Calculated properties

## Al$_{3}$Pt$_{2}$ in P$\bar{3}$m1
PBE0 results
energy of formation: -1.2 eV/atom
measured: formation enthalpy -475 kJ/mol (quoted from the de Boer and Pretorius compilations)

## Ca$_{5}$Ge$_{2}$P in I4/mcm
DFT (r2SCAN) results
energy of formation: -0.9 eV/atom

## Cl$_{18}$LuNb$_{6}$ in R$\bar{3}$
r2SCAN+rVV10 results
energy of formation: -1.8 eV/atom

## CoF$_{6}$KNi in C2
r2SCAN+U results
energy of formation: -2.4 eV/atom

## MAX-phase CGeV$_{2}$
r2SCAN0 results
energy of formation: -0.6 eV/atom

## Co$_{3}$V in P6$_{3}$/mmc
r2SCAN0 results
energy of formation: -0.2 eV/atom

## SrZnPu2N4 in Cmcm
DFT (r2SCAN) results
energy of formation: -1.2 eV/atom

## La4SnP2 in Cmcm
r2SCAN+rVV10 results
energy of formation: -1.3 eV/atom

## Ge$_{x}$Rh$_{1-x}$Se (x = 0.875) in Pnma, randomly mixed alloy
r2SCAN+rVV10 results
remark: The cell didn't keep the structure that is given, since its layers have bonded to each other (one Rh-Se contact between them has closed from 3.13 to 2.43 Å), so its values are those of a distorted form
energy of formation: -0.2 eV/atom

## C15 HfV$_{2}$ in Fd$\bar{3}$m
B3LYP results
energy of formation: -0.1 eV/atom

## AsNaPdRb in P2$_{1}$/m
r2SCAN+rVV10 results
energy of formation: -0.4 eV/atom

## Sb2O5 in C2/c
revTPSS results
energy of formation: -1.3 eV/atom
measured: formation enthalpy -230 kcal/mol, or -1.42 eV/atom (298 K)

## F$_{3}$Sb in Ama2
revTPSS results
energy of formation: -2.3 eV/atom
measured: formation enthalpy -915.5 kJ/mol (orthorhombic, 298 K)

## Cs$_{5}$N$_{6}$Re$_{2}$ in C2/c
r2SCAN+rVV10 results
energy of formation: -0.5 eV/atom

## KSb in P21/c
revTPSS results
energy of formation: -0.5 eV/atom
measured: formation enthalpy -82.42 kJ/mol (298.15 K, National Bureau of Standards selected value)

## La$_{6}$N$_{4}$Si in Cmcm
DFT (r2SCAN) results
energy of formation: -1.3 eV/atom

## F$_{2}$MnO in P$\bar{1}$
r2SCAN+U+rVV10 results
energy of formation: -2.1 eV/atom

## Ni$_{3}$Sn$_{4}$ in C2/m
LAK results
energy of formation: 0.0 eV/atom
measured: formation enthalpy -177.3 kJ/mol

## Cl$_{6}$CoFr$_{2}$ in Fm$\bar{3}$m
r2SCAN+U+rVV10 results
energy of formation: -1.4 eV/atom

## Rb4NpO6 in R-3c
DFT (r2SCAN) results
energy of formation: -2.1 eV/atom

## BiO$_{2}$U$_{2}$ in I4/mmm
DFT (r2SCAN) results
energy of formation: -2.4 eV/atom

## CaNNi in P4/mmm
DFT (r2SCAN) results
energy of formation: -0.7 eV/atom

## FeV2O4 in Fd-3m
r2SCAN0 results
energy of formation: -2.8 eV/atom

## columbite CoNb$_{2}$O$_{6}$
DFT (LDA) results
energy of formation: -2.5 eV/atom

## cubic GaSe$_{8}$V$_{4}$
r2SCAN0 results
energy of formation: -1.2 eV/atom

## C$_{3}$Ca$_{4}$S in P$\bar{1}$
DFT (r2SCAN) results
energy of formation: -0.7 eV/atom

## MoPt in Pmma, on the r2SCAN structure
RPA results
energy of formation: -0.4 eV/atom

## OsSb$_{2}$ in Pnnm
rev-vdW-DF2 results
energy of formation: 0.0 eV/atom
measured: formation enthalpy -22.2 kJ/mol, or -0.0767 eV/atom (powder, high-temperature direct synthesis calorimetry)

## CoAlF5 in #71
r2SCAN+U results
energy of formation: -3.2 eV/atom

## La3Ni2O6 in I4/mmm
r2SCAN+U results
energy of formation: -2.8 eV/atom

## L12 FePt$_{3}$ in Pm$\bar{3}$m
PBE0 results
energy of formation: -0.5 eV/atom
measured: formation enthalpy -82.6 kJ/mol

## Ag$_{2}$Br$_{6}$Np in P$\bar{3}$1m
r2SCAN+rVV10 results
energy of formation: -1.1 eV/atom